{"formula": "Al2SSe2", "sg": "I41md", "xc": "DFT-PBEsol", "elastic tensor component C33 [GPa]": 44.82, "elastic tensor component C44 [GPa]": 17.48, "maximum zone-centre phonon frequency ω_max of the modelled cell [cm^-1]": 496.5, "polycrystalline Poisson's ratio ν (Hill average)": 0.302, "longitudinal wave velocity of the polycrystalline aggregate [km/s]": 3.839, "polycrystalline transverse sound velocity [km/s]": 2.044}
{"formula": "CaPd2PAs", "sg": "I4mm", "xc": "DFT-PBEsol", "elastic tensor component C33 [GPa]": 177.8, "elastic tensor component C44 [GPa]": 45.43, "orientationally averaged unscreened plasma frequency [eV]": 4.986, "bare in-plane plasma frequency ω_p,ab [eV]": 4.422, "free-carrier plasma energy in the c direction [eV]": 5.955, "orientation-averaged ρλ product [10⁻¹⁶ Ω m²]": 13.38}
{"formula": "hexagonal close-packed Pd", "xc": "DFT-PBEsol", "elastic tensor component C33 [GPa]": 305.4, "elastic tensor component C44 [GPa]": 33.43, "polycrystalline Poisson's ratio ν (Hill average)": 0.397, "longitudinal wave velocity of the polycrystalline aggregate [km/s]": 4.689, "polycrystalline transverse sound velocity [km/s]": 1.935, "elastic Debye temperature θ_D [K]": 266.4, "measured": "Pd (Fm-3m): Poisson's ratio = 0.372, Debye temperature = 271 K (compiled low-temperature limit); Pd (cubic, Fm-3m): transverse speed of sound = 2.005 km/s (0 K); Pd (fcc, Fm-3m): longitudinal speed of sound = 4540 m/s (293 K)"}
{"formula": "SrMgAu5", "sg": "I-4m2", "xc": "DFT-PBEsol", "elastic tensor component C33 [GPa]": 178.2, "elastic tensor component C44 [GPa]": 21.81, "polycrystalline Poisson's ratio ν (Hill average)": 0.378, "longitudinal wave velocity of the polycrystalline aggregate [km/s]": 3.218, "polycrystalline transverse sound velocity [km/s]": 1.427, "elastic Debye temperature θ_D [K]": 177.8}
{"formula": "In4P3As", "sg": "P3m1", "xc": "DFT-PBEsol", "elastic tensor component C33 [GPa]": 123.6, "elastic tensor component C44 [GPa]": 24.81, "polycrystalline Poisson's ratio ν (Hill average)": 0.295, "Vickers hardness (empirical model) [GPa]": 4.544, "longitudinal wave velocity of the polycrystalline aggregate [km/s]": 4.552, "polycrystalline transverse sound velocity [km/s]": 2.454}
{"formula": "Ni2AgIn", "sg": "P4/mmm", "xc": "HSE12s", "elastic tensor component C33 [GPa]": 154.8, "elastic tensor component C44 [GPa]": 82.36, "polycrystalline Poisson's ratio ν (Hill average)": 0.338, "longitudinal wave velocity of the polycrystalline aggregate [km/s]": 4.442, "polycrystalline transverse sound velocity [km/s]": 2.198, "elastic Debye temperature θ_D [K]": 302.0}
{"formula": "NbMo4Pt2Al", "sg": "P-4m2", "xc": "DFT-PBEsol", "elastic tensor component C33 [GPa]": 421.9, "elastic tensor component C44 [GPa]": 59.39, "polycrystalline Poisson's ratio ν (Hill average)": 0.346, "longitudinal wave velocity of the polycrystalline aggregate [km/s]": 5.520, "polycrystalline transverse sound velocity [km/s]": 2.677, "elastic Debye temperature θ_D [K]": 359.9}
{"formula": "BeCdSe2", "sg": "I-42d", "xc": "DFT-PBEsol", "elastic tensor component C33 [GPa]": 79.51, "elastic tensor component C44 [GPa]": 38.07, "polycrystalline Poisson's ratio ν (Hill average)": 0.303, "longitudinal wave velocity of the polycrystalline aggregate [km/s]": 4.382, "polycrystalline transverse sound velocity [km/s]": 2.328, "elastic Debye temperature θ_D [K]": 277.8}
{"formula": "Ga3PAs2", "sg": "I4/mmm", "xc": "DFT-PBEsol", "elastic tensor component C33 [GPa]": 159.5, "elastic tensor component C44 [GPa]": 9.11, "polycrystalline Poisson's ratio ν (Hill average)": 0.394}
{"formula": "NiLuZn", "sg": "P-62m", "xc": "DFT (r2SCAN)", "elastic tensor component C33 [GPa]": 120.0, "elastic tensor component C44 [GPa]": 53.77, "polycrystalline Poisson's ratio ν (Hill average)": 0.384, "longitudinal wave velocity of the polycrystalline aggregate [km/s]": 3.732, "polycrystalline transverse sound velocity [km/s]": 1.618, "elastic Debye temperature θ_D [K]": 213.0}
{"formula": "MgAs2O6", "sg": "P-31m", "xc": "DFT-PBEsol", "elastic tensor component C33 [GPa]": 179.4, "elastic tensor component C44 [GPa]": 56.18, "polycrystalline Poisson's ratio ν (Hill average)": 0.259, "longitudinal wave velocity of the polycrystalline aggregate [km/s]": 7.127, "polycrystalline transverse sound velocity [km/s]": 4.064, "elastic Debye temperature θ_D [K]": 620.0}
{"formula": "Ta2V2CN", "sg": "P-3m1", "xc": "DFT-PBEsol", "elastic tensor component C33 [GPa]": 461.9, "elastic tensor component C44 [GPa]": 100.8, "orientationally averaged unscreened plasma frequency [eV]": 4.018, "bare in-plane plasma frequency ω_p,ab [eV]": 4.006, "free-carrier plasma energy in the c direction [eV]": 4.042, "orientation-averaged ρλ product [10⁻¹⁶ Ω m²]": 13.10}